First-principles data

- tetragonal Al6NbTi (No. 123): LDA N(E) within ~0.2 eV of EF 0.295 states/eV per atom
- witherite (barium carbonate) (No. 62): LDA direction-averaged hole mass mh (harmonic mean) 3.402 mₑ
- germanium(II) bromide, two-dimensional structure: revPBE softest optical mode frequency at q = 0 (negative if unstable) 22.37 cm⁻¹
- trigonal GeSiO4 (No. 150): revTPSS (remark: doubtful: it includes the strain energy of another functional's geometry) formation energy -2.1 eV per atom
- monoclinic BiTaAl2O8 (No. 3): PBEsol volume 10 Å3/atom
- rhombohedral Ti8C5 (No. 166), +0.75% [0001] uniaxial strain: GFN1-xTB (tight binding) strain energy Es 0.559 meV per atom, axial stress under uniaxial loading (tensile positive) 1.858 GPa
- CoNi3Ge2Si2 (Pm), -0.8% biaxial strain in the (010) plane: PET-OMat-S (machine-learned potential) strain energy Es 0.485 meV per atom, average in-plane stress (σxx + σyy)/2 (tensile > 0) -0.710 GPa
- RhPt2 (P-3m1): PBE N(E) within ~0.2 eV of EF 1.927 states/eV per atom, mean magnitude of the group velocity on the Fermi surface 3.527 10⁵ m/s
- Fe4RhCo3 (P4/mmm): optB88-vdW magnetization M 2.2 μB/atom
- orthorhombic Mg3SeTe2 (No. 21): PBE calculated bandgap energy 1.2 eV
- B1 indium monoarsenide, biaxially strained by -0.8% in the (111) plane: LDA (remark: without LO-TO splitting) highest Γ-point phonon frequency 132 cm⁻¹; vs experimental value: unstrained InAs (zinc blende, F-43m): highest zone-centre phonon 217.3 cm⁻¹ (300 K, Raman)
- hexagonal AlC (No. 194): vdW-DF2 (remark: without LO-TO splitting) highest Γ-point phonon frequency 635 cm⁻¹
- orthorhombic Ir2NbZr (No. 38): PET-OMat-S (machine-learned potential) formation energy -0.7 eV per atom
- L12 FeNi3 (No. 221), +0.5% [001] uniaxial strain: EAM (force field) volume 10 Å3/atom; vs experimental value: unstrained FeNi3 (Pm-3m): volume 11.14 Å³/atom (diffraction)
- WReS6 (P4/m): MACE-MPA-0 (machine-learned potential) bulk modulus B 86 GPa
- CuZnO2 (P4mm): r²SCAN+rVV10 N(E) within ~0.2 eV of EF 0.206 states/eV per atom, mean magnitude of the group velocity on the Fermi surface 5.725 10⁵ m/s